{"formula": "monoclinic Ni5PdB6", "sg": "Cm, No. 8", "xc": "DFT (PBEsol)", "bulk modulus [GPa]": 203}
{"formula": "BaCuGaSn2", "sg": "I4mm", "case": "on the lattice of BaPtGaSn2", "xc": "WC", "density of states within about 0.2 eV of the Fermi level [states/eV per atom]": 0.341}
{"formula": "monoclinic ordered Zr0.75Ti0.25Se0.5Te1.5", "sg": "P2/m, No. 10", "case": "+2% equibiaxial strain in (001)", "xc": "rVV10", "volume [Å³ per atom]": 30.3}
{"formula": "Y2ScInN4", "sg": "P4/mmm", "case": "-1.5% biaxial strain in the (001) plane, other dimensions held", "xc": "DFT (PBEsol)", "remark": "without LO-TO splitting", "top optical phonon [cm⁻¹]": 494}
{"formula": "tetragonal Y4MgAg", "sg": "P4/mmm, No. 123", "xc": "DFT (PBEsol)", "density of states within about 0.2 eV of the Fermi level [states/eV per atom]": 1.656, "shear modulus (Hill average) [GPa]": 18.56, "Young's modulus (Hill average) [GPa]": 49.29, "elastic constant C11 [GPa]": 70.03, "elastic constant C12 [GPa]": 36.15, "elastic constant C13 [GPa]": 44.78}
{"formula": "monoclinic CO2", "sg": "C2, No. 5", "case": "-3% equibiaxial strain in (001)", "xc": "r2SCAN meta-GGA", "static permittivity": 5.2, "measured": "unstrained CO2 (Pa-3): static permittivity 2.12 (polycrystal, 96% dense, time-domain reflectometry)"}
{"formula": "trigonal ordered Cs0.5Na0.5ZnP", "sg": "P-3m1, No. 164", "xc": "DFT (PBEsol)", "mean electron mass [electron masses]": 0.41}
{"formula": "orthorhombic PbHgSTe", "sg": "Pmm2, No. 25", "xc": "r2SCAN+SOC", "energy of formation [eV per atom]": -0.24}
{"formula": "hexagonal TaTiCN", "sg": "P-6m2, No. 187", "xc": "PBEsol+SOC", "theoretical band gap [eV]": 0.00}
{"formula": "Fe7Ga", "sg": "I4/mmm", "case": "+1.5% biaxial strain in the (110) plane", "xc": "r2SCAN meta-GGA", "strain normal to the (110) plane [%]": -2.087}
{"formula": "trigonal GaAl5Sb3As3", "sg": "P3m1, No. 156", "xc": "r2SCAN+SOC", "remark": "doubtful: the gap is so narrow that the bands may be crossed or inverted", "theoretical smallest direct gap [eV]": 0.027}
{"formula": "Ag2SiS3", "sg": "Cc", "case": "-1% uniaxial strain along [010]", "xc": "DFT (PBEsol)", "lowest optical phonon at the zone centre (negative if imaginary) [cm⁻¹]": 27.81}
{"formula": "K2AlGaTe4", "sg": "I-42m", "xc": "SevenNet-0 (machine-learned potential)", "remark": "without LO-TO splitting", "top optical phonon [cm⁻¹]": 288}
{"formula": "PtTe", "sg": "R-3m", "case": "-2.4% uniaxial strain along [1-100]", "xc": "rev-vdW-DF2", "volume [Å³ per atom]": 23.9, "measured": "unstrained PtTe (R-3m): volume 22.65 Å³/atom (diffraction)"}
{"formula": "La2SbTe", "sg": "R3m", "xc": "PET-MAD-S 1.6 (machine-learned potential)", "lowest optical phonon at the zone centre (negative if imaginary) [cm⁻¹]": 84.77}
{"formula": "trigonal RbIrS2", "sg": "P-3m1, No. 164", "xc": "MS1", "hole mass (harmonic mean over directions) [m_e]": 0.958}
{"formula": "tetragonal CaAl2Te4", "sg": "I422, No. 97", "xc": "HSE06 hybrid DFT", "theoretical band gap [eV]": 2.09}
{"formula": "rhombohedral ordered GaP0.6Sb0.4", "sg": "R3m, No. 160", "case": "+3% equibiaxial strain in (11-20)", "xc": "HISS", "volume [Å³ per atom]": 24.3}
{"formula": "HfSiGe2O8", "sg": "Cmmm", "xc": "r2SCAN0", "theoretical smallest direct gap [eV]": 5.500}
{"formula": "orthorhombic Sb2Te3", "sg": "Pnma, No. 62", "xc": "r2SCAN+D3(BJ)", "density [g/cm³]": 6.188, "mean distance to the nearest neighbour [Å]": 2.868, "lattice constant a [Å]": 13.03, "lattice constant b [Å]": 4.240, "lattice constant c [Å]": 12.17, "mean distance from Te to its nearest neighbour [Å]": 2.876, "measured": "Sb2Te3 (trigonal, R-3m): density 6.505 g/cm³"}
{"formula": "rhombohedral NaCdTeI", "sg": "R3m, No. 160", "xc": "mTASK", "mean electron mass [electron masses]": 0.46}
{"formula": "rhombohedral Zr2RuCo3", "sg": "R-3m, No. 166", "xc": "HISS", "bulk modulus [GPa]": 206}
{"formula": "MgCdZn2S4", "sg": "R3m", "case": "-3.6% uniaxial strain along [11-20]", "xc": "DFT (PBEsol)", "volume [Å³ per atom]": 21.1}
{"formula": "Sr3V2O8", "sg": "R-3m", "case": "-3% biaxial strain in the (10-10) plane", "xc": "r2SCAN meta-GGA", "strain normal to the (10-10) plane [%]": 3.191}
{"formula": "L12 PtPd3", "xc": "DFT-LDA", "lowest optical phonon at the zone centre (negative if imaginary) [cm⁻¹]": 145.9}
{"formula": "tetragonal Ca3AsIBr2", "sg": "P4/mmm, No. 123", "xc": "DFT-LDA", "theoretical smallest direct gap [eV]": 1.286}
{"formula": "orthorhombic ordered RbBr0.75I0.25", "sg": "Cmmm, No. 65", "xc": "r2SCAN meta-GGA", "mean electron mass [electron masses]": 0.38}
{"formula": "trigonal SrFe2Sb2", "sg": "P-3m1, No. 164", "xc": "HSE06 hybrid DFT", "remark": "doubtful: it relaxed to a cell whose proportions differ from the given one's by over 8%", "density of states within about 0.2 eV of the Fermi level [states/eV per atom]": 0.341, "spin polarisation near the Fermi level [%]": -3.20, "elastic constant C11 [GPa]": 37.38, "elastic constant C12 [GPa]": 37.21, "elastic constant C13 [GPa]": 39.70, "elastic constant C33 [GPa]": 96.30}
{"formula": "monoclinic ordered Cs0.5Rb0.5GeF3", "sg": "Pm, No. 6", "xc": "HSE06 hybrid DFT", "theoretical smallest direct gap [eV]": 4.989}
{"formula": "HfZrInAl", "sg": "P4mm", "xc": "PET-OMat-S (machine-learned potential)", "volume [Å³ per atom]": 20.5}
{"formula": "trigonal ordered Ga0.5Al0.5N", "sg": "P3m1, No. 156", "case": "+1.2% equibiaxial strain in (10-10)", "xc": "LC-ωPBE", "theoretical smallest direct gap [eV]": 9.392}
{"formula": "cubic LiHfIrSi", "sg": "F-43m, No. 216", "xc": "PET-OMat-S (machine-learned potential)", "remark": "without LO-TO splitting", "top optical phonon [cm⁻¹]": 408}